Computed values

[PBEsol] In₃Al₂As₃Bi₂ in R3m, #160 (remark: without LO-TO splitting): highest Γ-point phonon frequency = 345 cm^-1
[PET-OMAD-S (machine-learned potential)] Sr₃PCl₃ in Pm3̄m, #221 (remark: without LO-TO splitting): highest Γ-point phonon frequency = 222 cm^-1
[HSE06] LaRu₂SiAs in I4mm, #107, (001) in-plane biaxial strain of +1% (remark: without LO-TO splitting): highest Γ-point phonon frequency = 365 cm^-1
[HSE06] Pt₆AuMn in Fm3̄m, #225 (remark: not the ground state; without LO-TO splitting): highest Γ-point phonon frequency = 198 cm^-1
[r2SCAN+rVV10] SnGeSeTe in Pmc2₁, #26 (remark: without LO-TO splitting): highest Γ-point phonon frequency = 201 cm^-1
[PET-OMat-S (machine-learned potential)] Mg₄RhCu in I422, #97, shear strain of +4.5% between the [110] and [001] directions (remark: without LO-TO splitting): highest Γ-point phonon frequency = 288 cm^-1
[r2SCAN] Y₃Au₂In in P4/mmm, #123, (100) in-plane biaxial strain of -2% (remark: without LO-TO splitting): highest Γ-point phonon frequency = 173 cm^-1
[rev-vdW-DF2] Hf2TaC3 in P-3m1 (remark: without LO-TO splitting): highest Γ-point phonon frequency = 652 cm^-1
[HSE06] Hf2Cr3Mn in R-3m (remark: without LO-TO splitting): highest Γ-point phonon frequency = 352 cm^-1
[PBEsol] Ga₂Al₂As₃Sb in Cmm2, #35, +1% axial strain in the [010] direction (remark: without LO-TO splitting): highest Γ-point phonon frequency = 353 cm^-1
[PET-OMat-S (machine-learned potential)] ZrZnSn₂ in P4/mmm, #123, with the lattice vectors of ZrZnAl₂ (remark: without LO-TO splitting): highest Γ-point phonon frequency = 268 cm^-1
[MACE-MPA-0 (machine-learned potential)] Rb₃NbO₄ in Imm2, #44 (remark: without LO-TO splitting): highest Γ-point phonon frequency = 780 cm^-1
[PBEsol] AgSbF6 in R-3, at 3 GPa (remark: without LO-TO splitting): highest Γ-point phonon frequency = 613 cm^-1
[AM05] KLiTlSb in R3m, #160 (remark: without LO-TO splitting): highest Γ-point phonon frequency = 362 cm^-1
[SevenNet-0 (machine-learned potential)] PbO2 in C2/m (remark: without LO-TO splitting): highest Γ-point phonon frequency = 573 cm^-1; vs experiment: PbO2 (P42/mnm): highest zone-centre phonon 653 cm⁻¹ (Raman)
[r2SCAN] AgCu₂I₄ in P4̄2m, #111, (001) in-plane biaxial strain of -2.4% (remark: without LO-TO splitting): highest Γ-point phonon frequency = 162 cm^-1
[PBEsol] Y₂BiO₂ in I4/mmm, #139 (remark: without LO-TO splitting): highest Γ-point phonon frequency = 535 cm^-1
[PBEsol] Ca2AuMg in P4/mmm (remark: without LO-TO splitting): highest Γ-point phonon frequency = 259 cm^-1
[r2SCAN] ScAgAlSn in Pmmm (remark: without LO-TO splitting): highest Γ-point phonon frequency = 266 cm^-1
[r2SCAN] InGa₂Al₂As₅ in R3m, #160 (remark: without LO-TO splitting): highest Γ-point phonon frequency = 378 cm^-1
[SevenNet-l3i5+D3(BJ) (machine-learned potential)] MgHg₃SSe₂Te in Cm, #8 (remark: without LO-TO splitting): highest Γ-point phonon frequency = 319 cm^-1
[r2SCAN] B20 nickel monosilicide in P2₁3, #198, -2.4% axial strain in the [111] direction (remark: without LO-TO splitting): highest Γ-point phonon frequency = 401 cm^-1; vs experiment: NiSi (Pnma): highest zone-centre phonon 398 cm⁻¹ (film, Raman scattering at room temperature)
[PBEsol+D3(BJ)] mercuric iodide in Cmc2₁, #36, at a pressure of 2 GPa (remark: doubtful; without LO-TO splitting): highest Γ-point phonon frequency = 145 cm^-1; vs experiment: HgI2 (red, P42/nmc) at ambient pressure: highest zone-centre phonon 144 cm⁻¹ (single crystal, B1g mode; some weaker modes not observed, Raman)
[HSE06] Ba₄As₂HBr in R3̄m, #166, (0001)-plane biaxial strain: +3%, cell clamped out of plane (remark: without LO-TO splitting): highest Γ-point phonon frequency = 544 cm^-1
[r2SCAN] B₄PAsSb₂ in R3m, #160, +0.5% axial strain in the [112̄0] direction (remark: without LO-TO splitting): highest Γ-point phonon frequency = 758 cm^-1
[r2SCAN] Pb₃S₂BrCl in Cm, #8 (remark: without LO-TO splitting): highest Γ-point phonon frequency = 239 cm^-1
[HSE06] AgGa₂AsS₂ in I4̄m2, #119, at a pressure of 1 GPa (remark: without LO-TO splitting): highest Γ-point phonon frequency = 352 cm^-1
[PET-MAD-S 1.6+D3(BJ) (machine-learned potential)] Sn₃SiO₈ in P4̄m2, #115, at a pressure of 2.5 GPa (remark: without LO-TO splitting): highest Γ-point phonon frequency = 865 cm^-1
[r2SCAN] AlB2-type hafnium diboride, -3% axial strain in the [112̄0] direction (remark: without LO-TO splitting): highest Γ-point phonon frequency = 904 cm^-1
[r2SCAN] CsK₂F₃ in P3̄m1, #164 (remark: without LO-TO splitting): highest Γ-point phonon frequency = 277 cm^-1
[PBEsol+SOC] MgZrAuPd in F-43m (remark: without LO-TO splitting): highest Γ-point phonon frequency = 254 cm^-1
[PBEsol] AlB2P2As in I-4m2 (remark: without LO-TO splitting): highest Γ-point phonon frequency = 694 cm^-1